{"compound": "Hf4Ru7Si6", "space_group": "Im-3m", "system": "neutral Ru vacancy (6-fold site), 34-atom cell", "method": "DFT-PBEsol", "density of states within about 0.4 eV of the Fermi energy [states/eV per atom]": 0.699}
{"compound": "(001)-oriented scheelite-type LiScF4 surface", "system": "film 7.5 angstroms in thickness", "method": "DFT-PBEsol", "calculated band-gap energy [eV]": 6.2}
{"compound": "TiNbVIr", "space_group": "F-43m", "system": "(110) surface, 8.7 Å film", "method": "DFT-HSE06", "calculated band-gap energy [eV]": 0.0}
{"compound": "BaNiSi", "space_group": "Cmce", "method": "DFT-PBEsol", "calculated band-gap energy [eV]": 0.0}
{"compound": "tetragonal MgTiIrPt intermetallic", "space_group": "I-4m2", "method": "PBEsol+DMFT", "max. long-lived d moment (PM state) [μB]": 0.081, "instantaneous d-shell moment (maximum over sites) [μB]": 1.563, "mass enhancement factor": 1.077}
{"compound": "trigonal rubidium thallium sulfide (RbTlS)", "space_group": "P3m1", "system": "(11-20)-oriented surface, film 8.6 angstroms in thickness", "method": "DFT-r2SCAN", "electron affinity [eV]": 1.6}
{"compound": "tetragonal zirconium nickel silicide (ZrNiSi)", "space_group": "P4/nmm", "system": "Pt_{Ni}, 1/8 substitution", "method": "DFT-HSE06", "density of states within about 0.4 eV of the Fermi energy [states/eV per atom]": 0.368}
{"compound": "Sc2Ni2Zn", "system": "(010) film, about 8 Å thick (on the ordered crystal's own axes), with Pt for the outermost Ni", "method": "DFT-PBEsol", "average distance from each atom to its closest neighbor [Å]": 2.454, "z_max − z_min of the atomic positions [Å]": 7.288, "nearest-neighbour separation between a substitutional atom and the host film [Å]": 2.360}
{"compound": "fergusonite LaNbO4", "measured": "band gap = 4.35 eV (monoclinic fergusonite, powder, UV-vis diffuse reflectance)", "method": "DD-RSH-CAM", "calculated largest Eg near the Fermi energy [eV]": 6.634, "calculated HOMO-LUMO gap [eV]": 6.634}
{"compound": "tetragonal BaMgPt2Al intermetallic", "space_group": "I-4m2", "system": "(100)-oriented surface, film 4.3 angstroms in thickness", "method": "DFT-PBEsol", "surface formation energy [J m⁻²]": 0.9}
{"compound": "(11-20)-oriented trigonal MnPbTeO6 surface", "space_group": "P312", "system": "film 5.1 angstroms in thickness", "method": "DFT-HSE06", "remark": "not the ground state; doubtful: the result may have an error that comes from the set-up or the analysis", "maximum local spin moment [μB]": 2.516}
{"compound": "CsNaTe", "space_group": "P4/nmm", "system": "(100) surface, 13.1 Å film", "method": "DFT-r2SCAN", "electron affinity [eV]": 1.6}
{"compound": "tetragonal barium magnesium silver germanide (BaMg2AgGe)", "space_group": "I4mm", "system": "Si_{Ge}, 1/5 substitution", "method": "DFT (LDA)", "remark": "doubtful: it includes the strain energy of another functional's geometry", "energy of substitution [eV]": 0.4}
{"compound": "tetragonal titanium iridium germanide (Ti2IrGe2)", "space_group": "P4/mnc", "method": "DFT (LDA)", "density of states within about 0.4 eV of the Fermi energy [states/eV per atom]": 0.684}
{"compound": "orthorhombic copper oxide (Cu2O)", "space_group": "Cmcm", "system": "(100)-oriented surface, film 3.7 angstroms in thickness", "measured": "Cu2O (cuprite, Pn-3m): electron affinity = 3.1 eV (300 K, approximate)", "method": "r2SCAN+D4", "electron affinity [eV]": 4.1}
{"compound": "tetragonal SrRhPF", "space_group": "P4/nmm", "system": "Sb_{P}, 1/8 substitution", "method": "DFT-r2SCAN", "unit-cell edge length a [Å]": 4.077, "unit cell dimension c [Å]": 8.627, "mean dopant–neighbour distance over the 4 closest atoms [Å]": 2.615, "change in average atomic volume [%]": 2.180}
{"compound": "β-Ti3Au", "space_group": "Pm-3n", "system": "Cr_{Au}, 1/8 substitution", "method": "OFR2", "remark": "doubtful: it includes the strain energy of another functional's geometry", "energy of substitution [eV]": 2.3}
{"compound": "tetragonal IrZnGa4 intermetallic", "space_group": "I4/mcm", "system": "neutral v_{Ir}, 24 atoms per supercell", "method": "DFT-HSE06", "density of states within about 0.4 eV of the Fermi energy [states/eV per atom]": 0.330}
{"compound": "K2AuMnBr6", "space_group": "P-1", "system": "Pb substituting for K, 1 in 6", "method": "DFT (LDA)", "remark": "doubtful: it includes the strain energy of another functional's geometry", "energy of substitution [eV]": 2.2}
{"compound": "trigonal lithium yttrium copper phosphide (LiYCu2P2)", "space_group": "P-3m1", "system": "(10-10)-oriented surface, film 13.6 angstroms in thickness", "method": "r2SCAN+rVV10", "calculated band-gap energy [eV]": 0.0}
{"compound": "La2NiPtO6", "space_group": "P21/c", "system": "(010) surface, 11.3 Å film", "method": "DFT-HSE06", "maximum local spin moment [μB]": 1.629}
{"compound": "hexagonal tantalum tungsten nitride (Ta3W2N5)", "space_group": "P-6m2", "method": "DFT-HSE06", "density of states within about 0.4 eV of the Fermi energy [states/eV per atom]": 0.317}
{"compound": "stannite Ag2CdGeSe4", "space_group": "I-42m", "system": "(100) surface, 11.7 Å film", "method": "DFT-r2SCAN", "surface formation energy [J m⁻²]": 0.5}
{"compound": "trigonal platinum titanium niobium sulfide (PtTiNb2S8)", "space_group": "P3m1", "method": "GFN1-xTB (tight binding)", "density of states within about 0.4 eV of the Fermi energy [states/eV per atom]": 0.911}